Simulation summary

Crystal, Symmetry, Case, Functional, Remark, Result, experimental value
Pb6HgSe7, I4/mmm, -, PBEsol, without LO-TO splitting, highest phonon wavenumber at q = 0 (without LO–TO splitting) 171 cm⁻¹, -
thallium hexafluoroarsenate, R-3m, -, PET-MAD-S 1.6 (machine-learned potential), -, atomic volume 15.7 Å^3/atom, -
indium phosphate, I41/amd, -, r2SCAN, -, ΔEf -2.26 eV atom⁻¹, -
MgRh3B, P63/mmc, -, HSE06, -, calculated electronic band gap 0.00 eV, -
Ga2Al5P4Sb3, R3m, +3% biaxial strain in the (11-20) plane, r2SCAN, -, lattice strain perpendicular to the (11-20) planes -1.523 %, -
MoV2, Fd-3m, -, PET-OMAD-S (machine-learned potential), without LO-TO splitting, highest phonon wavenumber at q = 0 (without LO–TO splitting) 445 cm⁻¹, -
lithium cesium sulfate, F-43m, on the lattice of CsLiSeO4, PBEsol, -, calculated minimum direct energy gap 4.942 eV, -
ordered CdSe0.8Te0.2, I4/m, -, r2SCAN, -, D_calc 6.949 g/cm^3; mean nearest-neighbor separation 2.792 Å; a-axis length 9.117 Å; unit-cell edge length c 5.782 Å; average distance between Cd and its 6 nearest neighbours 2.887 Å, -
GaAlB2N4, R3m, -, PBEsol, -, C13 107.3 GPa; C33 677.9 GPa; C44 115.7 GPa; Poisson's ratio (Voigt–Reuss–Hill average) 0.271; Vickers hardness HV from an empirical formula 20.60 GPa; longitudinal sound speed in the polycrystalline material 10.01 km/s, -
BaWSe4, I41/amd, -1% biaxial strain in the (001) plane, HSE06, -, calculated electronic band gap 1.64 eV, -
Ag2GaBS4, I-4, -, PBEsol, without LO-TO splitting, highest phonon wavenumber at q = 0 (without LO–TO splitting) 612 cm⁻¹, -
fergusonite lutetium tantalate, C2/c, -, HSE06, -, calculated electronic band gap 5.74 eV, -
LiBeP, P-6m2, -, MS2, -, atomic volume 14.8 Å^3/atom, LiBeP (P4/nmm): volume 13.15 Å³/atom (diffraction)
MgSrPdAg, R3m, -, LDA, -, electronic DOS in a window of about ±0.2 eV centered on the Fermi energy 0.361 states/eV per atom; Fermi-surface average of vF 7.599 10⁵ m/s, -
HfZrVN3, P-6m2, -, PET-MAD-S 1.6 (machine-learned potential), -, shear modulus (VRH average) 177.6 GPa; Hill Young's modulus EH 436.1 GPa; C11 514.2 GPa; C12 153.1 GPa; C13 115.2 GPa; C33 608.8 GPa, -
BaTaN2, R-3m, -, BEEF-vdW, -, lowest optical phonon frequency at Γ (imaginary shown as negative) 40.41 cm⁻¹, -
TiGe, P4/mmm, -, r2SCAN, -, calculated electronic band gap 0.00 eV, -
Mg2Ru2O8ClF, Cm, -, SevenNet-l3i5 (machine-learned potential), -, highest zone-center phonon frequency of the computed cell 869.4 cm⁻¹, -
cesium zirconium chloride, P-3m1, +0.5% uniaxial strain along [1-100], vdW-DF-cx, -, "E_strained − E_unstrained 0.013 meV per atom; σ (uniaxial, tension positive) 0.140 GPa", -
3R-niobium diselenide, -, +1% biaxial strain in the (0001) plane, BEEF-vdW, without LO-TO splitting, highest phonon wavenumber at q = 0 (without LO–TO splitting) 266 cm⁻¹, -
Hf2TiAlC4, Pmmm, -, optPBE-vdW, -, ΔEf -0.56 eV atom⁻¹, -
YInGa2N4, I-4, -, r2SCAN, -, electron band mass 0.21 m₀, -
Ca2AuN, R-3m, -, EV93, -, electron band mass 0.20 m₀, -
TiPdGe, F-43m, -, HSE06, -, calculated electronic band gap 0.99 eV, -
YAlI4, C2/m, -, r2SCAN+rVV10, -, orientationally averaged effective hole mass (harmonic average) 0.408 m₀, -
indium(III) bromide, C2/m, -, optB88-vdW, -, atomic volume 30.6 Å^3/atom, volume 30.33 Å³/atom (diffraction)
akimotoite (MgSiO3), R-3, +1.5% uniaxial strain along [1-100], BLYP, -, calculated minimum direct energy gap 6.388 eV, "unstrained MgSiO3 (enstatite, Pbca): band gap 8.8 eV (300 K, normal-incidence specular reflectance)"
MoCdInF6, P312, -, HSE06, -, maximum site-projected spin moment 2.009 μB, -
Sb4Se4TeS, P2/m, -1% biaxial strain in the (001) plane, MACE-MPA-0+D3(BJ) (machine-learned potential), -, E_strained − E_unstrained 0.964 meV per atom; mean in-plane stress (negative in compression) -0.591 GPa, -
BaNiZn, P-6m2, -, HSEsol, -, electronic DOS in a window of about ±0.2 eV centered on the Fermi energy 0.437 states/eV per atom; Fermi-surface average of vF 4.723 10⁵ m/s, -
YSc2In2N5, C2/m, -, GW (G0W0@r2SCAN), -, calculated electronic band gap 2.40 eV, -
beta-gallium(III) oxide, -, -1.5% biaxial strain in the (010) plane, DD-r2SCANH, -, calculated electronic band gap 5.66 eV, "Ga2O3 (C2/m): optical gap 4.92 eV (the energy of the lowest exciton, at an unstated temperature, by spectroscopic ellipsometry, on a single crystal)"